Cu$_{7}$Ni in I4/mmm was studied in EAM (force field), where its second-order elastic constant C$_{44}$ equals 82.45 GPa, its Voigt-Reuss-Hill Poisson ratio ν$_{VRH}$ equals 0.324, its v$_{L}$ (polycrystal) equals 4.829 km s⁻¹, its transverse acoustic velocity v$_{T}$ in polycrystalline form equals 2.462 km s⁻¹ and its Debye temperature Θ$_{D}$ from the average sound velocity equals 361.6 K.
PSeU in P4/nmm was studied in PBEsol+U, where its mean atomic volume equals 21.2 Å³/atom. When it is measured, the volume is 21.30 Å³/atom (diffraction).
Within PET-OMat-S (machine-learned potential), IrO$_{2}$ (iridium oxide) in P4$_{2}$/mnm (+6.75% shear, axes [110] and [001]) is found to have an E(ε) − E(0) of 16.26 meV/atom and a shear stress σ$_{s}$ of 7.340 GPa.
Within PBEsol+D3, PbCa3O4 in Pm-3m is found to have a second-order elastic constant C$_{44}$ of 58.20 GPa, a Voigt-Reuss-Hill Poisson ratio ν$_{VRH}$ of 0.255, a v$_{L}$ (polycrystal) of 6.032 km s⁻¹, a transverse acoustic velocity v$_{T}$ in polycrystalline form of 3.461 km s⁻¹ and a Debye temperature Θ$_{D}$ from the average sound velocity of 468.4 K.
Within PET-MAD-S 1.6 (machine-learned potential), Ge$_{3}$Pb$_{5}$ in Fmm2 is found to have a G$_{Hill}$ of 16.31 GPa, an aggregate Young's modulus Y (VRH) of 43.33 GPa, a Voigt-Reuss-Hill Poisson ratio ν$_{VRH}$ of 0.328, a v$_{L}$ (polycrystal) of 2.892 km s⁻¹, a transverse acoustic velocity v$_{T}$ in polycrystalline form of 1.462 km s⁻¹ and a Debye temperature Θ$_{D}$ from the average sound velocity of 150.5 K.
Within DFT (PBEsol), GaV in Cmcm is found to have a mean atomic volume of 13.7 Å³/atom.
Al$_{3}$As$_{5}$In$_{4}$P$_{2}$ in R3m was studied in r2SCAN meta-GGA, where its m$_{h}$* (harmonic average over directions) equals 0.213 m_0.
Within HSE12s+SOC, AlIrLu in P$\bar{6}$2m is found to have a N(E) within ~0.2 eV of E$_{F}$ of 0.524 states/eV per atom.
Ag$_{2}$InLa$_{4}$Rh in R$\bar{3}$m was studied in PET-OMAD-S (machine-learned potential), where its wavenumber of the lowest-lying optical phonon at the Brillouin zone centre (negative if imaginary) equals 39.41 1/cm.
Within HSE06 hybrid DFT, C$_{12}$O$_{12}$Ru$_{4}$S$_{4}$ in I$\bar{4}$3m (remark: doubtful) is found to have a m$_{h}$* (harmonic average over directions) of 7.903 m_0.
CoGaU in P$\bar{6}$2m (+2.4% biaxial strain in (0001), no Poisson relaxation) was studied in DFT (PBEsol), where its average nearest-neighbor distance equals 2.621 Å, its minimum distance from U to its nearest neighbors equals 2.788 Å and its maximum first-shell bond length around uranium equals 3.406 Å.
Within AM05, ZnGeP$_{2}$ (zinc germanium phosphide) in Pmn2$_{1}$ is found to have a mean atomic volume of 20.0 Å³/atom. In experiments on ZnGeP2 (I-42d), the volume is 20.05 Å³/atom (diffraction).
Within DFT (PBEsol), Ba2Rh2Zn in R-3m is found to have a mean atomic volume of 31.8 Å³/atom.
Within r2SCAN meta-GGA, Ti5Al11 in P4mm (+2.4% uniaxial strain along [110]) is found to have a mean atomic volume of 15.9 Å³/atom.
Within MACE-MPA-0 (machine-learned potential), B$_{3}$Fe$_{4}$ in C2/c is found to have a bulk modulus B of 223 GPa.
Within OFR2, La$_{4}$PdPtZn$_{2}$ in Pmm2 is found to have a N(E) within ~0.2 eV of E$_{F}$ of 0.987 states/eV per atom.
RbLiGeF6 in P312 was studied in DFT (PBEsol), where its index of refraction at 193 nm equals 1.615, its optical extinction coefficient at a wavelength of 193 nm equals 0.006, its directionally averaged long-wavelength refractive index equals 1.392 and its birefringence Δn (n$_{e}$ − n$_{o}$) equals -0.005.
Within SevenNet-l3i5 (machine-learned potential), Cd5HgSe3Te3 in P3m1 (remark: without LO-TO splitting) is found to have a highest Γ-point phonon frequency of 175 1/cm.
CaCu3Si2 in P63/mmc was studied in SevenNet-0 (machine-learned potential), where its enthalpy of formation equals -0.29 eV/atom.
Ba$_{2}$Cu$_{2}$F$_{2}$STe in P4mm was studied in PBEsol+D3, where its computed band gap equals 1.26 eV.
Cu$_{2}$Sb$_{2}$Th in P$\bar{3}$m1 (+2.25% biaxial strain in (0001), no Poisson relaxation) was studied in OFR2, where its N(E) within ~0.2 eV of E$_{F}$ equals 0.092 states/eV per atom, its E(ε) − E(0) equals 15.99 meV/atom and its mean in-plane stress (negative in compression) equals 4.559 GPa.
C7H3F2As in P21/m was studied in DFT-LDA, where its computed band gap equals 2.23 eV.
Within HSE06 hybrid DFT, NbO$_{9}$Pb$_{4}$Ta in P3c1 is found to have a computed band gap of 3.01 eV.
Within M06-SX, O$_{8}$Si$_{3}$Zr in P$\bar{4}$2m is found to have a computed minimum direct band gap of 6.584 eV.